DFT results

PBE+D4 gives Li2AuP (P63/mmc) a lowest zone-center optical phonon frequency (negative if imaginary) of 23.16 cm⁻¹.
PBEsol+D3 gives In2BAlN4 (I-4) (+2% biaxial strain in the (001) plane) a computed band gap of 1.43 eV.
MACE-MPA-0 (machine-learned potential) predicts that Ga2Al3Sb4As (R3m) has a Hill shear modulus of 25.71 GPa, a Hill Young's modulus E_H of 66.30 GPa, an elastic constant C11 of 91.47 GPa, an elastic constant C12 of 35.08 GPa, an elastic constant C13 of 29.80 GPa and an elastic constant C33 of 99.60 GPa.
PBEsol gives cubic K3SbTe4 (I-43m) an average volume per atom of 37.1 Å3/atom.
PBE predicts that Cs2SeBr6 (Fm-3m) (+2.4% uniaxial strain along [111]) has an E(ε) − E(0) of 0.724 meV/atom and a uniaxial stress σ (positive in tension) of 0.268 GPa.
PET-MAD-S 1.6 (machine-learned potential) gives LiBaBi (P-6m2) a Hill shear modulus of 19.42 GPa, a Hill Young's modulus E_H of 46.06 GPa, an elastic constant C11 of 55.47 GPa, an elastic constant C12 of 11.68 GPa, an elastic constant C13 of 8.66 GPa and an elastic constant C33 of 51.44 GPa.
PBEsol predicts that monoclinic PdNiSi2 (P21/m) (+0.75% biaxial strain in the (001) plane) has an average volume per atom of 13.4 Å3/atom.
PET-OMAD-S (machine-learned potential) gives hexagonal Cs3AuSe (P63/mmc) an average volume per atom of 52.7 Å3/atom.
SevenNet-l3i5 (machine-learned potential) predicts that monoclinic SnGeSi (C2/m) (+1% biaxial strain in the (001) plane, other dimensions held) has an E(ε) − E(0) of 2.200 meV/atom and a ⟨σ_∥⟩ (tension positive) of 1.339 GPa.
PBE predicts that B2 WMo (remark: without LO-TO splitting) has a highest Γ-point phonon frequency of 181 cm⁻¹.
PBE gives YInN2 (P4/mmm) (+2% uniaxial strain along [110]) an a of 3.431 Å, a lattice constant c of 4.790 Å, a density ρ of 6.828 g cm⁻³, a ⟨d_NN⟩ of 2.395 Å, a d_min(Y–first shell) of 2.395 Å and a maximum first-shell bond length around yttrium of 2.456 Å.
PBEsol predicts that CuAu-ordered GaAlN2 (+4.5% shear strain between [110] and [001]) has a computed minimum vertical band gap of 2.669 eV.
PBEsol gives SnGe6Pb (P3m1) a formation energy from the elements of 0.15 eV atom⁻¹.
AM05 predicts that PtNiTe2 (R3m) (+1.6% biaxial strain in the (0001) plane) has a computed band gap of 0.00 eV.
PET-OMAD-S (machine-learned potential) predicts that trigonal Cd3In2 (P-3m1) has an average volume per atom of 24.9 Å3/atom.
PET-OMat-S (machine-learned potential) gives L12 Pt3Sn (Pm-3m) (at 2 GPa) an average volume per atom of 16.6 Å3/atom. Measurements on Pt3Sn (Pm-3m) at ambient pressure find a volume of 16.00 Å³/atom (diffraction).
PBEsol gives orthorhombic TiTaSiGe (Pmm2) (-2% uniaxial strain along [010]) an electronic DOS in a window of about ±0.2 eV centered on the Fermi energy of 0.474 states/eV per atom, an E(ε) − E(0) of 1.723 meV/atom and a uniaxial stress σ (positive in tension) of -2.154 GPa.
PBEsol gives orthorhombic Sn2GeSiO8 (Cmm2) an electron effective mass of 0.23 m₀.
LDA+SOC gives Al4P3As (P-4m2) an electron effective mass of 0.31 m₀.
PBE0 gives monoclinic Sb4STe5 (Pm) (+3% uniaxial strain along [001], other dimensions held) a computed band gap of 1.12 eV.
r²SCAN gives monoclinic Sn4S5Se2Te (Cm) a d_min(Sn–first shell) of 2.582 Å and a maximum first-shell bond length around tin of 2.887 Å.
HSE03 gives monoclinic Y2In3AlN6 (Cm) a computed band gap of 1.22 eV.
PBE+U gives tetragonal ScCd2VO6 (P4/mmm) (remark: doubtful) an electronic DOS in a window of about ±0.2 eV centered on the Fermi energy of 0.016 states/eV per atom.
LAK gives hexagonal InGaO3 (P63/mmc) a computed minimum vertical band gap of 2.718 eV. As measured, InGaO3 (β-Ga2O3 type, C2/m) has a band gap of 3.3 eV (approximate).
PET-OMat-S (machine-learned potential) gives rhombohedral Ni4AuCuSn2 (R-3m) (+4.5% biaxial strain in the (0001) plane) an E(ε) − E(0) of 42.79 meV/atom and a ⟨σ_∥⟩ (tension positive) of 10.13 GPa.
SCAN gives monoclinic SnGe2Si3N8 (Pm) (at 5 GPa) an electron effective mass of 0.38 m₀.
PBEsol predicts that L10 TiGa (P4/mmm) (-2.4% biaxial strain in the (001) plane) has a lowest zone-center optical phonon frequency (negative if imaginary) of 201.7 cm⁻¹.
optB88-vdW gives hexagonal HfV4C3 (P63/mmc) (+1% uniaxial strain along [0001]) an electronic DOS in a window of about ±0.4 eV centered on the Fermi energy of 0.710 states/eV per atom.
PBEsol predicts that tetragonal NaAlTe2 (I4/mcm) (-0.5% biaxial strain in the (001) plane) has an electron effective mass of 0.28 m₀.
PBE gives purple plague (AuAl2) (Fm-3m) (at 8 GPa) an electronic DOS in a window of about ±0.2 eV centered on the Fermi energy of 0.285 states/eV per atom and a mean carrier speed at the Fermi energy of 11.26 10⁵ m/s.
optB88-vdW gives ThTe2 (Pnma) a computed band gap of 0.17 eV.
PBEsol gives tetragonal RhCuAl4 (P4/mmm) (at 3 GPa) a change in cell volume of -2.574 %.